DFT results

As measured, SrS (Fm-3m) at ambient pressure has a volume of 27.27 Å³/atom (diffraction). We ran r2SCAN on rock-salt strontium sulphide (Fm-3m) (4 GPa) and found that its average volume per atom is 26 Å^3/atom.